With HSEsol, we obtain for tetragonal copper cobalt tin sulfide in I4̄2m a lattice constant a of 5.352 Å and a lattice constant c of 10.718 Å. In the lab, it shows a = 5.402, c = 10.805 Å (stannite, 300 K).
With PBE+D3, we obtain for chalcopyrite copper aluminum disulfide in I4̄2d a lattice constant a of 5.266 Å and a lattice constant c of 10.442 Å. When it is measured, a = 5.323, c = 10.44 Å (chalcopyrite, 298 K).
With B3LYP, we obtain for rock-salt LiBr in Fm-3m a lattice constant a of 5.570 Å. As measured, it has a = 5.501 Å (300 K).
With vdW-DF3-opt2, we obtain for trigonal magnesium bromide in P3̄m1 a lattice constant a of 3.835 Å and a lattice constant c of 6.206 Å. Measurements on it find a = 3.82 Å (CdI2 type).
With PBE+D3, we obtain for triclinic potassium tetraborate in P1̄ a lattice constant a of 6.501 Å, a lattice constant b of 9.650 Å, a lattice constant c of 10.445 Å, a cell angle α of 89.43 degrees, a cell angle β of 77.25 degrees and a cell angle γ of 78.85 degrees.
Calculations on rhombohedral cadmium chloride in R3̄m with BEEF-vdW yield a lattice constant a of 3.937 Å and a lattice constant c of 18.437 Å. In the lab, it shows a = 3.845, c = 17.457 Å (CdCl2 type).
With optB86b-vdW, we obtain for chalcopyrite zinc tin phosphide in I4̄2d a lattice constant a of 5.663 Å and a lattice constant c of 11.364 Å. Measurements on it find a = 5.65, c = 11.3 Å (chalcopyrite, 298 K).
With optB88-vdW, we obtain for orthorhombic CsTbCdSe₃ in Cmcm a lattice constant a of 4.281 Å, a lattice constant b of 15.877 Å and a lattice constant c of 11.147 Å. When CsTbCdSe3 (Cmcm) is measured, a = 4.261, b = 15.832, c = 11.11 Å (153 K, diffraction, on the paper's own axes).
With r2SCAN+rVV10, we obtain for Laves phase CsBi2 in Fd-3m a lattice constant a of 9.688 Å. Measurements on it find a = 9.746 Å (C15).
With vdW-DF3-opt2, we obtain for orthorhombic lead tetraborate in Pmn2₁ a lattice constant a of 10.864 Å, a lattice constant b of 4.465 Å and a lattice constant c of 4.257 Å. Measurements on it find a = 10.86, b = 4.463, c = 4.251 Å (293 K, diffraction, on the paper's own axes).
Calculations on rocksalt strontium oxide with HSE06 hybrid DFT yield a lattice constant a of 5.154 Å. Experimentally, it has a = 5.16 Å (cubic).
With BEEF-vdW, we obtain for orthorhombic ZnGeN2 in Pna21 a lattice constant a of 5.528 Å, a lattice constant b of 6.519 Å and a lattice constant c of 5.267 Å. As measured, it has a = 5.467, b = 6.446, c = 5.191 Å (powder XRD, on the paper's own axes).
Calculations on monoclinic Ba₆SbB₃S₁₂ in P2₁/c with r2SCAN+rVV10 yield a lattice constant a of 12.895 Å, a lattice constant b of 21.103 Å, a lattice constant c of 8.396 Å and a cell angle β of 101.65 degrees.
Calculations on monoclinic Pb₂VO₂(SeO₃)₂Cl in P2₁ with DFT-LDA yield a lattice constant a of 8.158 Å, a lattice constant b of 5.209 Å, a lattice constant c of 10.421 Å and a cell angle β of 111.35 degrees. In experiments on it, a = 8.333, b = 5.317, c = 10.71 Å (single crystal, 293 K, single-crystal X-ray diffraction, on the paper's own axes).
Calculations on rutile MgF2 in P42/mnm with r2SCAN-L yield a lattice constant a of 4.617 Å and a lattice constant c of 3.042 Å. As measured, it has a = 4.623, c = 3.052 Å (rutile, single crystal, 298 K, single-crystal X-ray diffraction).
With r2SCAN+D3, we obtain for CsBi3Se5 in Pnma a lattice constant a of 22.625 Å, a lattice constant b of 4.151 Å and a lattice constant c of 12.422 Å. When CsBi3Se5 (Pnma) is measured, a = 22.74, b = 4.171, c = 12.472 Å (293 K, diffraction, on the paper's own axes).